* Pd3Au [I4/mmm]: SCAN+rVV10 density of states N(E) averaged over approximately EF ± 0.2 eV 1.487 states/eV per atom, Fermi velocity averaged over the Fermi surface 2.529 10⁵ m/s
* Pb2 S3 Sr1 [Immm], on the lattice of Ba2SrS3: PET-MAD-S 1.6 (machine-learned potential) (remark: without LO-TO splitting) highest phonon wavenumber at q = 0 (without LO–TO splitting) 180 cm^-1
* Ag2 Ba1 Hf1 Se4 [I222]: AM05 average volume per atom 27.5 Å^3/atom
* Pt2 Rh1 Zn1 [P4/mmm]: HSE06 single-crystal elastic constant C13 187.8 GPa, single-crystal elastic constant C33 307.6 GPa, single-crystal elastic constant C44 107.4 GPa, Poisson's ratio νH in the Hill approximation 0.339, longitudinal acoustic velocity (polycrystalline average) 4.622 km/s, transverse sound velocity vt of the polycrystalline aggregate 2.282 km/s
* HfZr2Co3Zn3In3 [Imm2]: PET-MAD-S 1.6 (machine-learned potential) (remark: without LO-TO splitting) highest phonon wavenumber at q = 0 (without LO–TO splitting) 228 cm^-1
* Al6 As3 N2 P1 [P3m1]: MACE-MPA-0 (machine-learned potential) Hill shear modulus 29.36 GPa, E_VRH 79.59 GPa, single-crystal elastic constant C11 114.8 GPa, single-crystal elastic constant C12 73.55 GPa, single-crystal elastic constant C13 64.60 GPa, single-crystal elastic constant C33 211.2 GPa
* Lu1 P1 Se1 Zr1 [R3m]: SCAN+rVV10 calculated VBM–CBM gap 0.00 eV
* Ca1 In4 Zn2 [I4/mmm]: N12 average volume per atom 22.8 Å^3/atom
* Hf1 Mo1 Rh1 Zr1 [P4mm]: HSE06 calculated VBM–CBM gap 0.00 eV
* defect chalcopyrite cadmium indium telluride, at 2 GPa: PET-MAD-S 1.6 (machine-learned potential) average lattice thermal conductivity at 300 K 2.794 W m⁻¹ K⁻¹, basal-plane (⊥ c) lattice thermal conductivity at T = 300 K 2.754 W m⁻¹ K⁻¹, phonon thermal conductivity along the c-axis at 300 K 2.873 W m⁻¹ K⁻¹, average κL at 300 K (isotopically pure) 2.829 W m⁻¹ K⁻¹ [measured: CdIn2Te4 (I-4) at ambient pressure: thermal conductivity 1.2 W/(m K) (300 K)]
* PtO (platinum(II) oxide) [P42/mmc]: B1WC calculated VBM–CBM gap 0.74 eV [measured: PtO (phase not stated): band gap 1.3 eV (anodic passive film on the metal)]
* Br2 Ca3 I1 Sb1 [P4/mmm]: r2SCAN electron effective mass m* 0.36 mₑ
* Ge1 Sn1 [Pmna]: BLYP density of states N(E) averaged over approximately EF ± 0.2 eV 0.097 states/eV per atom
* LaOBr (lanthanum oxybromide) [P4/nmm], at 1.5 GPa: HSE06 calculated VBM–CBM gap 5.20 eV [measured: LaOBr (P4/nmm) at ambient pressure: band gap 5.35 eV (powder, diffuse reflectance)]
* KBr3 (potassium tribromide) [P-1]: PET-OMAD-S (machine-learned potential) lowest ω_opt(Γ) (< 0 if imaginary) 18.59 cm^-1
* Ru2 Si1 V1 [P4/mmm]: r2SCAN compression modulus 280 GPa